| Formula | Space group | System | Method | Result | measured |
|---|---|---|---|---|---|
| GdBa2Cl7 | P21/c, #14 | - | r2SCAN+rVV10 | elastic shear modulus 16 GPa; elastic modulus (E) 42 GPa | - |
| BiBr3 (bismuth bromide) | Cmcm, #63 | - | r2SCAN+D4, harmonic | lowest Γ-point optical phonon frequency (r2SCAN, negative if imaginary) -46 cm⁻¹; r2SCAN maximum zone-center phonon frequency without the nonanalytic correction 165 cm⁻¹; lowest cell-doubling phonon frequency (r2SCAN, negative if imaginary) -44 cm⁻¹; max. imag. phonon freq. (r2SCAN, listed as negative, 0 if none) -46 cm⁻¹; ω_max (r2SCAN) 178 cm⁻¹ | - |
| Eu3SeF4 | R-3m, #166 | - | DFT-PBE | highest magnetic moment on any atom 6.73 μB; Js 1.54 T; absolute value of the spin polarization at EF 99 %; lowest energy among non-FM spin configurations, referenced to FM 1 meV per magnetic atom | - |
| K2Fe2GeAs4 | P42/mcm | - | DFT-r2SCAN | V/N 24.8 Å³ per atom | - |
| Co2NaF8 | P-1, #2 | - | r2SCAN+U | V/N 13.1 Å³ per atom | - |
| CrMnRbS2 | Cmme, #67 | - | DFT-r2SCAN | highest magnetic moment on any atom 3.85 μB; Js 0.00 T | - |
| Ti2ScNaO6 | Pmc21, #26 | compare: mixture | BEEF-vdW | energy of formation ΔEf at the BEEF-vdW level -3.012 eV per atom; BEEF-vdW ensemble standard deviation of the formation energy 0.288 eV per atom; ensemble spread of the energy of decomposition into competing phases 22 meV per atom; share of ensemble functionals that energetically favor it over the mixture of competing phases 18 % | - |
| Bi2CdCs4 | R-3m, #166 | - | r2SCAN+rVV10 | magnetic moment 0.00 μB per atom | - |
| Ta3Os | Fm-3m | no spin | DFT-PBE | calculated density 17.96 g/cc; cohesive energy (E_coh) 8.47 eV per atom; total DOS at the Fermi energy 0.44 per eV per atom | - |
| Hg2GeSe4 | I-4, #82 | - | HSEsol | E_form -0.33 eV per atom | - |
| RuOsTe4 | P21/c | - | DFT-r2SCAN | magnetic moment 0.00 μB per atom | - |
| Sr2NbMoO6 | I4/m | - | DFT-HSE06 | highest magnetic moment on any atom 1.52 μB; Js 0.00 T; lowest energy among non-FM spin configurations, referenced to FM -98 meV per magnetic atom | - |
| SnHgCu2Te4 | I-4, #82 | - | DFT-r2SCAN | V/N 30.2 Å³ per atom | - |
| NbHTe2 | P63/mmc, #194 | - | DFT-HSE06 | calculated minimum vertical gap between the valence and conduction bands 2.14 eV | - |
| CrVO2F4 | P1 | - | r2SCAN+rVV10 | highest magnetic moment on any atom 2.28 μB; Js 0.00 T; lowest energy among non-FM spin configurations, referenced to FM -3 meV per magnetic atom | - |
| HfNBr (hafnium nitride bromide) | P4/nmm, #129 | - | r2SCAN+D4 | V/N 19.3 Å³ per atom | HfNBr (Pmmn): volume 21.12 Å³/atom (diffraction) |
| FeCdS2 | I-42d, #122 | - | DFT-r2SCAN | V/N 22.1 Å³ per atom | - |
| Cs4InCrCl8 | Cmmm | - | r2SCAN+U | V/N 34.7 Å³ per atom | - |
| Mn6OF11 | Amm2, #38 | - | r2SCAN+U | E_form -2.83 eV per atom | - |
| H3PO4 | R3 | - | DFT-HSE06 | calculated minimum vertical gap between the valence and conduction bands 8.36 eV | - |
| Ag4YSi2 | Cmmm, #65 | - | DFT-r2SCAN | E_form -0.27 eV per atom | - |
| LaMgCu2 | R-3m | - | DFT-r2SCAN | magnetic moment 0.00 μB per atom | - |
| Li3CuO2 | P42/mnm | - | DFT-r2SCAN | magnetic moment 0.00 μB per atom | - |
| CsBrF6 (cesium hexafluorobromate) | R-3, #148 | - | DFT-r2SCAN | calculated density 3.78 g/cc; decomposition energy ΔEd (compound minus competing phases) -68 meV per atom; cohesive energy (E_coh) 2.50 eV per atom | - |